Calculated properties

Ge7SiC8 in #156, -0.8% (0001) biaxial strain by DFT-LDA -> DOS near EF (about ±0.4 eV) 0.169 states/eV per atom
S3O4 in #47 by optB88-vdW (remark: doubtful) -> DOS near EF (about ±0.4 eV) 0.445 states/eV per atom
Mo3TaS5Se3 in #6, [001] axis strained uniaxially by +0.75% by GFN1-xTB (tight binding) -> DOS near EF (about ±0.4 eV) 0.286 states/eV per atom, E_strained − E_unstrained 0.261 meV/atom, uniaxial stress (tension positive) 0.639 GPa
GaAlNSb in #7, under uniaxial strain of +1.5% in the [001] direction, other dimensions fixed by LAK -> DOS near EF (about ±0.4 eV) 0.065 states/eV per atom
Nb2Ta8B5 in #12, same cell size and shape as Ta8Nb2C5 by DFT (PBEsol) -> DOS near EF (about ±0.4 eV) 0.573 states/eV per atom
Ti2TaC2Si in #156 by r2SCAN meta-GGA -> DOS near EF (about ±0.4 eV) 0.312 states/eV per atom
Mo3WSe3Te5 in #6, -1.5% (001) biaxial strain by DFT-LDA -> DOS near EF (about ±0.4 eV) 0.315 states/eV per atom
HgAlW2O8 in C2/c by DFT (PBEsol) -> DOS near EF (about ±0.4 eV) 0.223 states/eV per atom
Mo3TaS6Se2 in P3m1 by SCAN -> DOS near EF (about ±0.4 eV) 0.172 states/eV per atom
CuCoFe2 in #47 by r2SCAN meta-GGA -> DOS near EF (about ±0.4 eV) 0.739 states/eV per atom, DOS spin polarization near EF -63.23 %, maximum spin magnetic moment on a single atom 2.796 μ_B
Nb3RuO8 in #71, same cell size and shape as HfNb3O8 by DFT-LDA -> DOS near EF (about ±0.4 eV) 0.381 states/eV per atom
Sn5Pb7Si4 in P3m1 by rSCAN -> DOS near EF (about ±0.4 eV) 0.234 states/eV per atom
Ti3WO8 in #10, shear strain of +2.25% between the [010] and [001] directions by PW91 (remark: doubtful) -> DOS near EF (about ±0.4 eV) 0.404 states/eV per atom
MnFeNi6 in P4/mmm, at 10 GPa by DFT (PBEsol) -> DOS near EF (about ±0.4 eV) 0.903 states/eV per atom, DOS spin polarization near EF -14.80 %, maximum spin magnetic moment on a single atom 3.044 μ_B
ReMo3S8 in #187 by r2SCAN meta-GGA -> DOS near EF (about ±0.4 eV) 0.240 states/eV per atom
MoTi2ZrSi8 in #21, [001] axis strained uniaxially by -1.2% by PW91 -> DOS near EF (about ±0.4 eV) 0.350 states/eV per atom
Ti3NbO8 in #12 by DFT (PBEsol) (remark: doubtful: the average over energy may be far from the value at the Fermi level itself, and can even change the other way) -> DOS near EF (about ±0.4 eV) 0.353 states/eV per atom
Al6Zr3Hf3C10 in #156, external pressure of 10 GPa by DFT (PBEsol) -> DOS near EF (about ±0.4 eV) 0.088 states/eV per atom
Al8CuRh2Ti in #65, [001] axis strained uniaxially by +3% by DFT (PBE) -> DOS near EF (about ±0.4 eV) 0.390 states/eV per atom, E_strained − E_unstrained 8.697 meV/atom, uniaxial stress (tension positive) 5.257 GPa
TiNbN2 in #174 by DFT (PBE) -> DOS near EF (about ±0.4 eV) 0.411 states/eV per atom
Mo2Ta2S7Se in #156, +1.5% (0001) biaxial strain by DFT-LDA (remark: doubtful) -> DOS near EF (about ±0.4 eV) 0.336 states/eV per atom
Nb4S3Se5 in P3m1, -3% biaxial strain in the (0001) plane by GFN1-xTB (tight binding) (remark: doubtful: the average over energy may be far from the value at the Fermi level itself, and can even change the other way) -> DOS near EF (about ±0.4 eV) 1.032 states/eV per atom
Ti4LiNaO6 in #164 by DFT (PBEsol) -> DOS near EF (about ±0.4 eV) 0.340 states/eV per atom
NbHfSi2C4 in #156, [0001] axis strained uniaxially by +1.5% by DFT-LDA -> DOS near EF (about ±0.4 eV) 0.269 states/eV per atom
WMo2N3 in P-3m1, -1% uniaxial strain along [0001] by DFT (PBEsol) -> DOS near EF (about ±0.4 eV) 0.453 states/eV per atom, E_strained − E_unstrained 2.023 meV/atom, uniaxial stress (tension positive) -7.050 GPa
kagome LuMn6Sn6 in P6/mmm, spins alternating (10-11) planes by DFT (PBEsol) -> DOS near EF (about ±0.4 eV) 0.883 states/eV per atom, maximum spin magnetic moment on a single atom 2.968 μ_B [measured: LuMn6Sn6 (P6/mmm): ordered moment 2.15 μB (for Mn, 2 K, neutron diffraction)]
V12AlSn3 in Pmmm, +2.25% biaxial strain in the (100) plane by DFT (PBE) -> DOS near EF (about ±0.4 eV) 1.247 states/eV per atom, E_strained − E_unstrained 7.618 meV/atom, direction-averaged in-plane stress σip (positive for tension) 4.446 GPa
Ru4Rh2CoIrAl8 in Cmmm by WC -> DOS near EF (about ±0.4 eV) 0.437 states/eV per atom
HfTi2Mo3N6 in P3m1 by DFT (PBE) -> DOS near EF (about ±0.4 eV) 0.521 states/eV per atom
NiCu2O3 in #131, under uniaxial strain of +2.4% in the [110] direction, other dimensions fixed by DFT (PBE) -> DOS near EF (about ±0.4 eV) 0.643 states/eV per atom, E_strained − E_unstrained 2.212 meV/atom, uniaxial stress (tension positive) 3.822 GPa
Ni2CoB3 in #12 by DFT-LDA -> DOS near EF (about ±0.4 eV) 0.370 states/eV per atom
MoTaSe4 in #164 by DFT-LDA -> DOS near EF (about ±0.4 eV) 0.358 states/eV per atom